How well do first-principles methods describe C2H10Br2N4OS2 (P2/c)?

Volume: calculated: r2SCAN+rVV10 12.19 Å³/atom | lab: 12.67 Å³/atom (130 K, diffraction)